Simulation summary

[r2SCAN0] zinc-blende BeSe [F-43m]: calculated band gap Eg = 4.51 eV [observed: band gap 4.2 eV]
[r2SCAN+rVV10] ordered In0.5Ga0.5Te [R-3m], (11-20) surface plane, 8.5 Å film: calculated band gap Eg = 0.00 eV
[vdW-DF2] lithium zirconium molybdenum oxide Li2ZrMoO6 [R-3], (11-20) surface plane, 7.6 Å film: calculated band gap Eg = 1.91 eV
[optB88-vdW] Ni3Sn4 [C2/m], (110) surface, 3.9 Å film: calculated band gap Eg = 0.00 eV [observed: bulk Ni3Sn4 (C2/m): band gap 0 eV (metallic, no gap)]
[DFT (PBE)] intermetallic HfTa [R-3m]: calculated band gap Eg = 0.00 eV
[LDA+U] Th2S3-type Ti2O3, (100) surface plane, 15.6 Å film: calculated band gap Eg = 0.00 eV [observed: bulk Ti2O3 (R-3c): band gap 0.1 eV]
[PBE+D3] ordered InSe0.5S0.5 [P6_3mc], nanosheet, 2 layers: calculated band gap Eg = 1.16 eV
[HSEsol] In2AlP2As [P3m1], (11-20) surface plane, 4.1 Å film: calculated band gap Eg = 2.50 eV
[DFT (PBEsol)] Cd4MgZnSe2Te4 [P3m1]: calculated band gap Eg = 0.47 eV
[DFT (PBE)] Ge2N2O [Imm2], (110) surface plane, 5.9 Å film: calculated band gap Eg = 1.41 eV
[DFT (PBEsol)] CdSbS2Br [C2/m]: calculated band gap Eg = 1.45 eV
[PBE+D3(BJ)] terbium lanthanum telluride TbLaTe6 [Amm2] (remark: not the ground state): calculated band gap Eg = 0.00 eV
[PW91] ruthenium molybdenum silicide RuMo3Si8 [Cmmm]: calculated band gap Eg = 0.00 eV
[DFT-LDA] Mo [Im-3m], (110) surface plane, 19.8 Å film: calculated band gap Eg = 0.00 eV [observed: bulk Mo (Im-3m): band gap 0 eV (a metal, no gap)]
[HSE06@PBE] lithium silver rhenium iodide LiAgReI6 [R3]: calculated band gap Eg = 1.61 eV
[optB88-vdW] CuInSSe [Cc], (010) surface plane, 4.1 Å film: calculated band gap Eg = 1.29 eV [observed: bulk CuInSSe (alloy, I-42d): band gap 1.2 eV]